First-principles data

Q: What does HSE06 give for zinc-blende cadmium selenide [F-43m, No. 216]?
A: The volume is 29.0 Å³/atom.
Experimentally, CdSe (P63mc) has a volume of 28.05 Å³/atom (diffraction).

Q: What does vdW-DF-C09 give for WMoS4 [R3m]?
A: The volume is 17.4 Å³/atom.

Q: What does PET-MAD-S 1.6 (machine-learned potential) give for Zr<sub>2</sub>Se [P6<sub>3</sub>/mmc, No. 194] ((11-20) in-plane biaxial strain of +1%)?
A: The volume is 22.3 Å³/atom.
In experiments on unstrained Zr2Se (Pnnm), the volume is 19.91 Å³/atom (diffraction).

Task: estimate the HSE06+D3(BJ) result for VSnS<sub>2</sub>Se<sub>2</sub> [P-3m1, No. 164] ((0001) in-plane biaxial strain of +2%).
Answer: volume 21.2 Å³/atom

Q: What does HISS+SOC give for HfTaNb [Imma, No. 74]?
A: The volume is 19.9 Å³/atom.

Q: What does r2SCAN give for BaHN [I4mm, No. 107]?
A: The volume is 17.4 Å³/atom.

Task: estimate the rVV10 result for tin sesquioxide (Sn<sub>2</sub>O<sub>3</sub>) [C2/m, No. 12].
Answer: volume 16.1 Å³/atom

Q: What does PBEsol give for VIr<sub>2</sub>Zn [P4/mmm, No. 123]?
A: The volume is 13.5 Å³/atom.

Task: estimate the PBEsol result for tetragonal Ag2BeI4 [#121].
Answer: volume 33.4 Å³/atom

Task: estimate the r2SCAN result for CsNa<sub>2</sub>Bi [R-3m, No. 166].
Answer: volume 40.9 Å³/atom

Q: What does PBEsol give for Zn<sub>6</sub>Se<sub>5</sub>O [Pm, No. 6]?
A: The volume is 20.3 Å³/atom.

Task: estimate the rVV10 result for Pt4TeS3 [Pm].
Answer: volume 21.4 Å³/atom

Task: estimate the r²SCAN+rVV10 result for Ti<sub>3</sub>MoCu<sub>2</sub> [P4/mmm, No. 123].
Answer: volume 14.7 Å³/atom

Q: What does HSE06 give for Sc<sub>2</sub>MnAuC [P4/mmm, No. 123] (pressure: 6 GPa) (remark: not the ground state)?
A: The volume is 15.7 Å³/atom.

Q: What does PBEsol give for Mg2Sn2Se3Te [Cm]?
A: The volume is 24.8 Å³/atom.

Q: What does PBEsol give for cesium hexafluorotantalate(V) (CsTaF<sub>6</sub>) [Fm-3m, No. 225]?
A: The volume is 29.0 Å³/atom.

Q: What does PET-OMAD-S (machine-learned potential) give for SrMg<sub>2</sub>P<sub>2</sub> [P-3m1, No. 164]?
A: The volume is 22.7 Å³/atom.

Q: What does r²SCAN+rVV10 give for W<sub>2</sub>MoSiC<sub>4</sub> [P3m1, No. 156]?
A: The volume is 12.1 Å³/atom.

Task: estimate the BLYP+D3 result for Na2MgZnSbAs [Pmm2].
Answer: volume 24.0 Å³/atom

Q: What does PBEsol give for SrAg<sub>2</sub>SnGe [Imm2, No. 44]?
A: The volume is 22.6 Å³/atom.

Q: What does MACE-MPA-0 (machine-learned potential) give for TaHfV<sub>2</sub>N<sub>4</sub> [Pmm2, No. 25]?
A: The volume is 10.2 Å³/atom.

Task: estimate the LDA result for monoclinic aluminium niobate.
Answer: volume 11.4 Å³/atom

Task: estimate the BEEF-vdW result for V<sub>2</sub>MoWO<sub>10</sub> [P-4, No. 81] (remark: not the ground state; doubtful: it relaxed to a cell whose proportions differ from the given one's by over 8%).
Answer: volume 15.3 Å³/atom

Task: estimate the MACE-MPA-0 (machine-learned potential) result for KBiO<sub>2</sub> [C2/c, No. 15].
Answer: volume 20.4 Å³/atom
As measured, it has a volume of 18.92 Å³/atom (diffraction).

Task: estimate the r2SCAN result for In2GaAlP3Bi [Cm].
Answer: volume 25.6 Å³/atom

Q: What does r2SCAN give for Pb6SSe5 [C2/m] (+1% biaxial strain in the (100) plane)?
A: The volume is 29.3 Å³/atom.

Q: What does r2SCAN give for L21 MnCo<sub>2</sub>Si ((001) in-plane biaxial strain of +1%)?
A: The volume is 11.0 Å³/atom.
Experiment gives unstrained MnCo2Si (Fm-3m) a volume of 11.09 Å³/atom (diffraction).

Q: What does PBEsol give for yttrium fluoroselenide (YSeF) [Pnma, No. 62]?
A: The volume is 21.4 Å³/atom.
Measurements on it find a volume of 21.28 Å³/atom (diffraction).

Q: What does r²SCAN-L give for marcasite-type ruthenium dinitride (uniaxial strain ε = +4.5% along [001])?
A: The volume is 9.4 Å³/atom.

Task: estimate the r2SCAN result for Rb<sub>3</sub>CuI<sub>2</sub> [Immm, No. 71] ((001) in-plane biaxial strain of +1.5%).
Answer: volume 49.7 Å³/atom

Task: estimate the vdW-DF2 result for Sr<sub>2</sub>Sn<sub>2</sub>AsP [Pm, No. 6].
Answer: volume 32.1 Å³/atom

Task: estimate the HSE06 result for Zn2As2O7 [C2/c].
Answer: volume 12.7 Å³/atom